zinc-blende GaAs in F-43m, Ga on As's site next to Zn on Ga's site, charge 0, spin 1/2, about Cs symmetry, nucleus: As with 4 Ga at 2.45 to 2.46 Å, 8.03 Å from the atom with the most spin, mean of 2 alike
functional: DFT-HSE06
remark: probably depends on the cell's size; the isotropic part lacks core polarization; in a test radical the isotropic part was over 25% off the all-electron value
⁷⁵As A-tensor principal value closest to zero: -0.32 MHz
⁷⁵As A-tensor principal value (second largest in magnitude): -0.72 MHz
⁷⁵As principal hyperfine coupling constant of largest magnitude: 24.7 MHz

ordered Hf0.5Zr0.5O2 in Pc, pair made of a F dopant on an O site and an Al dopant on a Zr site, polar orthorhombic phase, Hf and Zr in alternate (001) planes, charge -1, spin 1/2, on the O site with 1 Hf and 2 Zr at a mean 2.11 Å, about C1 symmetry, nucleus: Zr with 7 O at 2.06 to 2.29 Å, 3.49 Å from the atom with the most spin
functional: r2SCAN on HSE06 geometries
remark: hardly checked against measurements for such a metal; the orbital term is left out, and may be large; the isotropic part lacks core polarization; in a test radical the isotropic part was over 25% off the all-electron value
⁹¹Zr anisotropic hyperfine coupling constant b (A∥ = a + 2b): -2.06 MHz

pristine Cu(111), Cl atom (in Cl4W; bonded to W, and to 2 Cu of the surface) of the adsorbed product of the step WCl5 → WCl4* + Cl*, coverage 1.14 per nm²
functional: r2SCAN on r2SCAN+rVV10 geometries
remark: may be in another magnetic state; the product may have lower forms
ground-state QTAIM charge of Cl: -0.56 e
final-state Bader charge of Cl, including the core-hole charge: -0.04 e
core-hole-induced increase in the adsorbate's Bader electron count (overestimates CT): 0.75

zinc-blende aluminum arsenide, pair made of a missing As atom and a C dopant on an As site, charge +2, Cs symmetry, local vibrational mode: the 8th highest of 8, mostly of atoms other than the defect's C, in a phonon gap
functional: DFT-r2SCAN
remark: the structure may be metastable in r2SCAN
modal KE fraction (Al neighbour, 2.04 Å from defect C): 0.25
KE(Al)/KE(mode) for Al at 2.03 Å from defect C (higher ratio of 2 such atoms): 0.14
mode kinetic energy fraction on Al at 2.03 Å from the defect C atom (lower value of 2 such neighbors): 0.13
fractional contribution of the defect's carbon atom to the kinetic energy of the mode: 0.07
modal KE fraction (Al neighbour, 1.95 Å from defect C): 0.07
kinetic energy distribution (KED) fraction for one arsenic atom in the vicinity of the defect: 0.06

the aqueous oxidation of the Si-H bond of Si(SiH3)(OH)2-H (a cluster model of silicon) by H2O2 with NH3, 3 further explicit waters, etchant at 1 mol/L, its parts already together, multistep oxidation
functional: r2SCAN-D4/SMD//B3LYP-D4
remark: this method missed its lab check
Gibbs free energy of activation ΔG‡ at 25 °C for the greatest climb from the reactants or any previously reached minimum: 41.6 kJ/mol
log10 of the Eyring rate constant per bond (s⁻¹) at 25 °C and 1 M preassociated etchant: 5.5

amorphous In-Ga-Zn oxide (In:Ga:Zn = 2:3:1), In atom (bonded to 7 O; to 6 O without the defect; 4.00 Å from the defect) at interstitial H (charge -1; as H on metal; nearest metals Ga at 1.9 Å, In at 1.9 Å, Ga at 3.0 Å, Ga at 3.2 Å and Ga at 3.3 Å)
functional: LAK on r2SCAN geometries
remark: such values missed their lab check, which had only other elements; a learned potential made the glass; usually not the lowest form at this charge
¹¹⁵In nuclear quadrupole coupling constant (C_Q): -146 MHz

Rh2Si (rhodium silicide) in Pnma, Co2Si-type structure, axes b < a < c
functional: DFT-PBEsol
unit-cell parameter a: 5.357 Å
cell parameter along the b axis: 3.923 Å
unit-cell parameter c: 7.401 Å
observed: a = 5.41, b = 3.93, c = 7.38 Å (X-ray diffraction, on the paper's own axes)

V_O + H near the interface of m-HfO2(001) on amorphous SiO2, 0.5 Å into the monoclinic HfO2 from interface 2
functional: HISS
remark: one site in one model; includes a wider rearrangement of the stack; the passivant doesn't stay bonded at the defect; its depth differs with its charge; not checked against measurements
Eb(H) at constant q = +2 (vs. free H atom, Eb > 0 means bound): 2.29 eV
binding energy (positive if bound) relative to a free H atom (Fermi level at the VBM of monoclinic HfO2): 6.02 eV

a-In-Ga-O (cation ratio In:Ga = 1:2), O atom (bonded to 2 In and 2 Ga at 1.85 to 2.63 Å), defect-free, quenched sample 6
functional: LAK on r2SCAN geometries
remark: such values missed their lab check; a learned potential made the glass
electric quadrupole coupling constant C_Q of the O-17 nucleus: 3.79 MHz

decomposition of CH3CH2OH* into CH3CH2O* and H* over Ru(0001) with MeCp preadsorbed at 1.9 × 10¹⁴ cm⁻², 1.59 nm² cell
functional: harmonic transition-state theory on RPBE//rev-vdW-DF2
log10 of the reverse rate constant in s⁻¹ at 300 °C, per site at unit coverages: 3.7

C_O point defect close to the interface of amorphous HfO2 on amorphous InGaZn4O7, 0.2 Å into the amorphous HfO2 from interface 1
functional: DFT-r2SCAN
remark: one site in one model; one charge is only metastable; the same calculation in HSE06 missed its lab check
thermodynamic transition level ε(-1/-2) relative to the valence band maximum of amorphous InGaZn4O7: 1.57 eV

rutile TiO2 with 1 Zn for Ti and 1 interstitial Zn in 8 formula units, lowest arrangement found, stress-free, space group P1
functional: r2SCAN+rVV10
remark: not checked against measurements; functionals give different forms of the rutile cell
theoretical band-gap energy: 2.4 eV

an As vacancy near the interface of pseudomorphic In0.5Al0.5As on In0.5Ga0.5As(001), 5.1 Å into the In0.5Al0.5As from interface 1, at a site bonded to 2 Al + 2 In
functional: DFT-HSE06
remark: one site in one model
spin-only total magnetic moment of the supercell, charge state 0: 1 μ_B
smallest In-In interatomic distance across the vacant site (charge state 0): 3.04 Å
Hirshfeld spin on the main spin-bearing atom, Al, q = 0: 0.28 μ_B

CuAl2 (copper dialuminide) in I4/mcm, interstitial N paired with Ru substituting for Cu, θ phase structure, 96-site supercell
functional: DFT-r2SCAN
remark: not checked against measurements; only an order of magnitude, with no vibrational entropy
log₁₀ Keq for the pairing reaction X + Y ⇌ XY at 100 °C (dilute limit, concentrations normalized per host atom): 2.6
log₁₀ Keq for the pairing reaction X + Y ⇌ XY at 400 °C (dilute limit, concentrations normalized per host atom): 2.1

aqueous cleavage of the Si-O bond of Si(C(CH3)3)(CH3)2-OSiH3 (a cluster model of a silylated oxide or low-k film) by F⁻, 3 further explicit waters, etchant at 1 mol/L, associative path
functional: ωB97M-V/SMD//B3LYP-D4
remark: this method missed its lab check
Gibbs free energy of activation ΔG‡ at 25 °C for the greatest climb from the reactants or any previously reached minimum: 106.1 kJ/mol
log10(k_Eyring/s⁻¹) per bond at 25 °C with 1 mol/L etchant: -5.8
log k2 (Eyring, per bond, k2 in M⁻¹ s⁻¹, 25 °C, infinite dilution): -5.8

In–O bond cleavage in In(OH)2(H2O)-OIn(OH)2(H2O) (a cluster model of In2O3) by H3PO4 in aqueous solution, 3 further explicit waters, etchant at 1 mol/L, a path on which the metal first binds the new group
functional: ωB97M-V/SMD//B3LYP-D4
remark: this method missed its lab check; includes the metal's uptake of water; the metal may hold too few waters; forms with a further bridge, which can be much lower, were left out
ΔGRC relative to isolated reactants (T = 25 °C): -96.0 kJ/mol
first transition-state free energy referenced to the reactants at infinite separation (indium–oxygen bond formation, 25 °C): -85.5 kJ/mol
G_rel of the 1st intermediate (intact bond, new metal-bound group other than H2O, T = 25 °C, referenced to separated reactants): -126.2 kJ/mol
free energy of the In–O bond-forming/H-transfer transition state TS2 at 25 °C relative to the reactants at infinite separation: -105.9 kJ/mol
ΔG(separated reactants → Int2) at 25 °C, with the bond still intact and a new ligand other than water on the metal: -119.0 kJ/mol
free energy of the third transition state (In-O bond breaking) with respect to the isolated reactants at 25 °C: -80.2 kJ/mol

otherwise H-covered Ge(110), reaction F* + H* → HF(g) (recombinative desorption) at two bonded surface atoms (Ge-F and Sn-H), 1.36 nm² cell
functional: HSE06-D3(BJ)//r2SCAN+rVV10
remark: not checked against measurements
reaction energy to the separated products: 1.23 eV
energy change of reaction up to the adsorbed products: 0.93 eV
E_des of the gaseous product: 0.30 eV

hydroxylated rutile SnO2(110), with 4.7 terminal OH and 4.7 bridging OH per nm², etch step *Sn + *OH + HBr(g) → *Sn-Br + H2O(g) (HBr turning OH into H2O), 1.29 nm² cell
functional: r2SCAN+rVV10
remark: not checked against measurements; a higher saddle may lie on the way; a lower path may exist; sensitive to the slab's thickness; the saddle covers only a later part of the step
ΔE‡ measured from the separated reactants: -0.05 eV

OsAl in Pm-3m, free-standing 0.59 nm diameter [100] nanowire, 6 atoms per repeat, as Al3Os3, 300 K, current along the wire
functional: RPBE on rescaled r2SCAN geometries
remark: not checked against measurements; its moments gain little, and may vanish with more k-points
Sharvin conductance at a Fermi-level offset of -0.2 eV: 4.75 G₀
Sharvin conductance at a Fermi-level offset of -0.1 eV: 5.40 G₀
Sharvin conductance at a Fermi-level offset of +0.1 eV: 3.96 G₀
Sharvin conductance at a Fermi-level offset of +0.2 eV: 3.18 G₀

dimerized silicon (100)-(2×1) with one Si–H bond per dimer atom, reaction Si-H* + Zr(NEtMe)4 → Si-NEtMe* + ZrH(NEtMe)3 (ligand's swap with surface hydrogen), 1.18 nm² cell
functional: HSE06-D3(BJ)//r2SCAN+rVV10
remark: not checked against measurements; crowded by its periodic images; the saddle covers only part of the step
activation energy Ea measured from the adsorbed state: 0.92 eV
E(TS) − E(separated reactants): -0.11 eV
transition-state energy relative to the adsorbed products: 0.65 eV

the reaction AlCpCl2* → AlCpCl* + Cl* on Al-terminated D023-ZrAl3(110)
functional: RPBE//rev-vdW-DF2
transition-state energy relative to the adsorbed reactant: 0.04 eV
transition-state energy relative to the gas-phase reactant: -1.03 eV

elementary step Rh(CH2CHCH2)(CO)2* + O* → Rh(CH2CHCH)(CO)2* + OH* on Rh(100)
functional: rev-vdW-DF2
remark: this method puts whole depositions too far uphill
ΔE_rxn (species adsorbed separately): -0.26 eV

pristine Ir(111), C atom (in C10H9Co2O4; bonded to O and Co, and to Ir of the surface; one of 2 alike) of reacted dicobalt hexacarbonyl tert-butylacetylene (split into C10H9Co2O4 (on Ir), 2 × CO (on Ir) and H (on Ir)), coverage 0.63 per nm²
functional: r2SCAN ΔSCF on r2SCAN+rVV10 geometries
remark: not checked against measurements; other products may be lower
core-level C 1s binding-energy shift (relative to C bonded to O and Co in gaseous CCTBA, a mean over 6 such atoms, after adding the adsorbate-free surface's work function): -2.07 eV
initial-state part of the C 1s shift (relative to C bonded to O and Co in gaseous CCTBA, a mean over 6 such atoms, after adding the adsorbate-free surface's work function): 0.54 eV
final-state (screening) part of the C 1s shift (relative to C bonded to O and Co in gaseous CCTBA, a mean over 6 such atoms, after adding the adsorbate-free surface's work function): -2.61 eV

a-In-Ga-O (cation ratio In:Ga = 1:5), O atom (bonded to 2 In and 1 Ga; 3.41 Å from the defect) at an O vacancy (charge +2; the missing O was bonded to 1 In and 2 Ga; nearest metals Ga at 2.1 Å, In at 2.3 Å, Ga at 3.1 Å, Ga at 3.5 Å and In at 3.6 Å)
functional: DFT-r2SCAN
remark: not checked against measurements; a learned potential made the glass; without the cell's charged background, about 0.2 eV higher per unit of positive charge; with the core hole its sign may differ
O 1s binding energy shift without final-state effects, relative to the O average in the defect-free film: -0.01 eV
defect-induced initial-state shift in the O 1s binding energy of the same atom: 0.40 eV